First-principles data

compound & space group & case & observed & method & result \\
\hline
TiAu$_{4}$ & Pnma, No. 62 & - & - & r²SCAN & cell length a 4.981 Å; lattice constant b 4.816 Å; lattice parameter c 14.17 Å; density 16.33 g/cm^3; avg. NN distance r$_{NN}$ 2.784 Å; shortest center-to-vertex distance in the Au coordination polyhedron 2.761 Å \\
1T-HfSe2 & P-3m1 & - & a = 3.748 Å (CdI2 type), density = 7.46 g/cm³ & r2SCAN+D3(BJ) & cell length a 3.744 Å; lattice parameter c 6.200 Å; density 7.425 g/cm^3; avg. NN distance r$_{NN}$ 2.662 Å \\
Sc$_{5}$MnPd$_{4}$ & P4/mmm, No. 123 & ferromagnetic (001) sheets with alternating magnetization & - & PBEsol & cell length a 3.216 Å; lattice parameter c 16.44 Å; density 6.890 g/cm^3; avg. NN distance r$_{NN}$ 2.786 Å \\
KPdF$_{3}$ & Pm$\bar{3}$m, No. 221 & - & KPdF3 (orthorhombic, GdFeO3 type, Pnma): density = 4.4 g/cm³ (calculated from X-ray cell) & r²SCAN & cell length a 4.238 Å; density 4.418 g/cm^3; avg. NN distance r$_{NN}$ 2.295 Å \\
InB$_{3}$N$_{4}$ & Amm2, No. 38 & - & - & HSE06 & cell length a 2.640 Å; lattice constant b 7.074 Å; lattice parameter c 8.317 Å; density 4.346 g/cm^3; avg. NN distance r$_{NN}$ 1.526 Å; shortest center-to-vertex distance in the N coordination polyhedron 1.321 Å \\
CuGa$_{4}$AlTe$_{8}$ & P$\bar{4}$2m, No. 111 & - & - & HSE06 & cell length a 5.944 Å; lattice parameter c 12.06 Å; density 5.418 g/cm^3; avg. NN distance r$_{NN}$ 2.616 Å; shortest center-to-vertex distance in the Al coordination polyhedron 2.637 Å; longest Al bond length in the first coordination shell 2.637 Å \\
CrSn$_{2}$ & P6$_{2}$22, No. 180 & (0001)-plane biaxial strain: +0.75% & - & PBEsol & cell length a 5.275 Å; lattice parameter c 7.396 Å; density 8.090 g/cm^3; avg. NN distance r$_{NN}$ 2.886 Å; shortest center-to-vertex distance in the Sn coordination polyhedron 2.886 Å; longest Sn bond length in the first coordination shell 3.139 Å \\
Sc$_{3}$C$_{2}$ & R$\bar{3}$m, No. 166 & - & - & r²SCAN & cell length a 3.368 Å; lattice parameter c 25.79 Å; density 3.124 g/cm^3; avg. NN distance r$_{NN}$ 2.246 Å; shortest center-to-vertex distance in the C coordination polyhedron 2.200 Å; longest C bond length in the first coordination shell 2.430 Å \\
Rb$_{2}$TeCl$_{4}$Br$_{2}$ & I4/mmm, No. 139 & ε_[110] = -1.6%, uniaxial & - & HSE06 & cell length a 7.474 Å; lattice parameter c 10.73 Å; density 3.326 g/cm^3; avg. NN distance r$_{NN}$ 2.836 Å; shortest center-to-vertex distance in the Te coordination polyhedron 2.529 Å; longest Te bond length in the first coordination shell 2.698 Å \\
Y$_{2}$Ni$_{2}$In & Immm, No. 71 & - & - & r²SCAN & cell length a 4.322 Å; lattice constant b 5.639 Å; lattice parameter c 8.185 Å; density 6.825 g/cm^3; avg. NN distance r$_{NN}$ 2.649 Å \\
epsilon1-Cu$_{3}$Ge & Pmmn, No. 59 & - & a = 4.2 Å (on the paper's own axes) & r²SCAN & cell length a 4.178 Å; lattice constant b 5.237 Å; lattice parameter c 4.529 Å; density 8.823 g/cm^3; avg. NN distance r$_{NN}$ 2.570 Å; shortest center-to-vertex distance in the Ge coordination polyhedron 2.566 Å \\
RbGaBr6 & P1 & - & - & r²SCAN & cell length a 6.400 Å; lattice constant b 6.815 Å; lattice parameter c 7.442 Å; density 3.366 g/cm^3; avg. NN distance r$_{NN}$ 2.510 Å \\